## Sn (space group Imma), -1.5% biaxial strain in the (001) plane
GFN1-xTB (tight binding) results
remark: doubtful
volume: 21.9 Å³/atom
experimental value: unstrained Sn (I41/amd): volume 27.05 Å³/atom (diffraction)

## AsBrNi₂ (space group #115), uniaxial [100] strain of +3.6%
WC results
volume: 18.1 Å³/atom

## niobium titanium oxide NbTi₃O₈ (space group #12), biaxially strained by +1.2% in the (100) plane
PET-MAD-S 1.6 (machine-learned potential) results
volume: 10.9 Å³/atom

## C₂GeSi₃ (space group #119)
PBEsol results
volume: 13.1 Å³/atom

## MgNi2-type Co₂Ti, uniaxial [0001] strain of +1%
PBEsol results
volume: 11.8 Å³/atom
experimental value: unstrained Co2Ti (Fd-3m): volume 12.55 Å³/atom (diffraction)

## potassium beryllium phosphide K₄BeP₂ (space group #166)
PBE results
volume: 32.7 Å³/atom
experimental value: volume 32.36 Å³/atom (diffraction)

## α-quartz silicon dioxide
PBEsol results
volume: 12.8 Å³/atom
experimental value: volume 12.58 Å³/atom (diffraction)

## chromium niobium sulfide CrNbS₄ (space group #65), biaxially strained by -0.75% in the (001) plane
PBEsol results
volume: 18.1 Å³/atom

## Ag₂Cs₂GeO₆Si (space group #5)
r²SCAN results
volume: 17.9 Å³/atom

## ZnCr2O4 (space group Fd-3m), +2.4% biaxial strain in the (001) plane
MACE-MPA-0 (machine-learned potential) results
remark: not the ground state
volume: 11.1 Å³/atom
experimental value: unstrained ZnCr2O4 (Fd-3m): volume 10.32 Å³/atom (298 K, diffraction)

## YB₆ (yttrium hexaboride) (space group #221)
PBEsol results
volume: 9.7 Å³/atom

## chromium iron silicide Cr₃FeSi₄ (space group #146)
PBE results
volume: 11.9 Å³/atom

## La-Bi compound LaBi₂ (space group #64), biaxially strained by -2% in the (010) plane
PET-OMat-S (machine-learned potential) results
volume: 32.5 Å³/atom

## CoCu₄IrMoW (space group #38), biaxially strained by +0.5% in the (001) plane
PET-OMat-S (machine-learned potential) results
volume: 13.2 Å³/atom

## Pt-Ti compound PtTi (space group #123)
PBEsol results
volume: 15.3 Å³/atom
experimental value: PtTi (Pm-3m): volume 16.26 Å³/atom (diffraction)

## palladium platinum cobalt oxide PdPt₂Co₃O₆ (space group #12)
PET-OMat-S (machine-learned potential) results
volume: 10.5 Å³/atom

## Bi₆SeTe₅ (space group #156)
PBE+D3(BJ) results
volume: 32.9 Å³/atom

## AlAs₂B (space group #12)
rev-vdW-DF2 results
volume: 17.7 Å³/atom

## In-Pd-Sn compound In₅PdSn₂ (space group #25)
SevenNet-l3i5 (machine-learned potential) results
remark: doubtful: it relaxed to a cell whose proportions differ from the given one's by over 8%
volume: 25.5 Å³/atom

## hafnium titanium silicide HfTi₃Si₄ (space group #6), biaxially strained by +3% in the (001) plane
r²SCAN results
volume: 15.9 Å³/atom

## HfTiO₄ (hafnium titanate) (space group #7)
PBEsol results
volume: 10.7 Å³/atom

## GaN (gallium(III) nitride), biaxially strained by -0.5% in the (0001) plane
PBEsol results
volume: 11.3 Å³/atom
experimental value: unstrained GaN (P63mc): volume 11.52 Å³/atom (diffraction)

## platinum cobalt boride Pt₃CoB₄ (space group #6)
WC results
volume: 10.6 Å³/atom

## B2 AlNi
AM05 results
volume: 11.8 Å³/atom
experimental value: volume 11.96 Å³/atom (diffraction)

## C₅NbSi₄ (space group #160)
PBE results
volume: 11.2 Å³/atom

## TiCoCuAl (space group Pmmm)
PBE results
volume: 13.1 Å³/atom

## Ge3Si5C4 (space group P3m1)
PBEsol results
volume: 14.3 Å³/atom

## SrTiO3 (space group Amm2), +1% biaxial strain in the (010) plane
rigid-ion Morse (force field) results
remark: doubtful
volume: 12.2 Å³/atom
experimental value: unstrained SrTiO3 (Pm-3m): volume 11.91 Å³/atom (diffraction)

## HgZnSSe (space group P3m1)
PBE+U results
volume: 24.7 Å³/atom

## cesium indium oxide CsInO₂ (space group #194)
LDA results
volume: 16.1 Å³/atom

## PtSb2 (space group P-3m1)
r2SCAN+D3(BJ) results
volume: 23.2 Å³/atom
experimental value: PtSb2 (Pa-3): volume 22.28 Å³/atom (diffraction)

## Ba₂CaO₁₂SrTi₄ (space group #139), biaxially strained by -3% in the (110) plane
rigid-ion Morse (force field) results
volume: 11.8 Å³/atom